DFT results

tetragonal Cs5CoSeO2 (P4/mmm)
functional: MACE-MPA-0 (machine-learned potential)
remark: without LO-TO splitting
maximum zone-center phonon frequency (no LO-TO splitting): 648 1/cm

CsScMnBr6 (P312)
functional: PET-OMat-S (machine-learned potential)
remark: without LO-TO splitting
maximum zone-center phonon frequency (no LO-TO splitting): 249 1/cm

Sc5Co4Cu (P4/mmm)
functional: SevenNet-0 (machine-learned potential)
remark: without LO-TO splitting
maximum zone-center phonon frequency (no LO-TO splitting): 243 1/cm

MgLa3S (Pmmm)
functional: HISS
remark: without LO-TO splitting
maximum zone-center phonon frequency (no LO-TO splitting): 331 1/cm

MnRhNiAl (Pmmm)
functional: r²SCAN
remark: without LO-TO splitting
maximum zone-center phonon frequency (no LO-TO splitting): 350 1/cm

tetragonal Ca2GaNbO6 (I4/m)
functional: GGA-PBEsol
remark: without LO-TO splitting
maximum zone-center phonon frequency (no LO-TO splitting): 828 1/cm

TaWIrPt5 (Amm2)
functional: HSE06
remark: without LO-TO splitting
maximum zone-center phonon frequency (no LO-TO splitting): 196 1/cm

orthorhombic Zr6FeMg5 (Immm)
functional: PET-OMat-S (machine-learned potential)
remark: without LO-TO splitting
maximum zone-center phonon frequency (no LO-TO splitting): 298 1/cm

rhombohedral PdPbF6 (R-3m)
functional: r²SCAN
remark: without LO-TO splitting
maximum zone-center phonon frequency (no LO-TO splitting): 581 1/cm

tetragonal Mg3Co4Ga (P4/mmm)
functional: GGA-PBEsol
remark: without LO-TO splitting
maximum zone-center phonon frequency (no LO-TO splitting): 323 1/cm

La3Pd2Ge2 (Immm)
functional: GGA-PBEsol
remark: without LO-TO splitting
maximum zone-center phonon frequency (no LO-TO splitting): 204 1/cm

MgRu2P (Cmcm)
functional: MACE-MPA-0 (machine-learned potential)
remark: without LO-TO splitting
maximum zone-center phonon frequency (no LO-TO splitting): 448 1/cm

tetragonal Ti2MnIr2CoAl2 (P-4m2)
functional: MACE-MPA-0 (machine-learned potential)
remark: without LO-TO splitting
maximum zone-center phonon frequency (no LO-TO splitting): 333 1/cm

rhombohedral Mg4CoPd2Ag (R-3m)
functional: PET-OMat-S (machine-learned potential)
remark: not the ground state; without LO-TO splitting
maximum zone-center phonon frequency (no LO-TO splitting): 284 1/cm

orthorhombic LaRuSi2 (Cmcm)
functional: GGA-PBEsol
remark: without LO-TO splitting
maximum zone-center phonon frequency (no LO-TO splitting): 408 1/cm

cubic NaNbO3 (Pm-3m), 8 GPa
functional: GGA-PBEsol
remark: without LO-TO splitting
maximum zone-center phonon frequency (no LO-TO splitting): 594 1/cm

Fe3Se3S (R-3m)
functional: GGA-PBEsol
remark: doubtful; without LO-TO splitting
maximum zone-center phonon frequency (no LO-TO splitting): 384 1/cm

tetragonal PbMg4Se2Te3 (I-4m2)
functional: PET-OMat-S (machine-learned potential)
remark: without LO-TO splitting
maximum zone-center phonon frequency (no LO-TO splitting): 280 1/cm

monoclinic Pd2CoSn4 (C2/m)
functional: MACE-MPA-0 (machine-learned potential)
remark: without LO-TO splitting
maximum zone-center phonon frequency (no LO-TO splitting): 200 1/cm

AgCu2PO4 (I-42m)
functional: GGA-PBEsol
remark: without LO-TO splitting
maximum zone-center phonon frequency (no LO-TO splitting): 932 1/cm

rhombohedral Pt3Au2Ga2 (R-3m)
functional: HISS
remark: without LO-TO splitting
maximum zone-center phonon frequency (no LO-TO splitting): 218 1/cm

hexagonal Sc3SnC2 (P63/mmc)
functional: GGA-PBEsol
remark: without LO-TO splitting
maximum zone-center phonon frequency (no LO-TO splitting): 566 1/cm

orthorhombic ScMnPb (Pnma)
functional: PET-OMat-S (machine-learned potential)
remark: without LO-TO splitting
maximum zone-center phonon frequency (no LO-TO splitting): 194 1/cm

orthorhombic ordered In0.4Ga0.6As (Imm2)
functional: GFN1-xTB (tight binding)
remark: without LO-TO splitting
maximum zone-center phonon frequency (no LO-TO splitting): 256 1/cm
expt.: In0.4Ga0.6As (alloy, F-43m): highest zone-centre phonon = 260 cm⁻¹ (far-infrared reflectivity)

tetragonal Sc4PSe3 (I4/mmm)
functional: GGA-PBEsol
remark: without LO-TO splitting
maximum zone-center phonon frequency (no LO-TO splitting): 376 1/cm

orthorhombic MnCo2PdNi4 (Pmmm)
functional: MACE-MPA-0 (machine-learned potential)
remark: without LO-TO splitting
maximum zone-center phonon frequency (no LO-TO splitting): 237 1/cm

InGaNSb (P3m1)
functional: GGA-PBEsol
remark: without LO-TO splitting
maximum zone-center phonon frequency (no LO-TO splitting): 533 1/cm

monoclinic CsSbF4 (C2)
functional: PET-MAD-S 1.6 (machine-learned potential)
remark: without LO-TO splitting
maximum zone-center phonon frequency (no LO-TO splitting): 515 1/cm

ScTeCl (Pmmn)
functional: optPBE-vdW
remark: without LO-TO splitting
maximum zone-center phonon frequency (no LO-TO splitting): 283 1/cm

cubic Ag3VTe4 (P-43m)
functional: PET-OMAD-S (machine-learned potential)
remark: without LO-TO splitting
maximum zone-center phonon frequency (no LO-TO splitting): 265 1/cm

Y2O2Te (I4/mmm), +2% biaxial strain in the (110) plane, other dimensions held
functional: r²SCAN
remark: without LO-TO splitting
maximum zone-center phonon frequency (no LO-TO splitting): 510 1/cm

CoCu3Al8 (C222)
functional: MACE-MPA-0 (machine-learned potential)
remark: without LO-TO splitting
maximum zone-center phonon frequency (no LO-TO splitting): 332 1/cm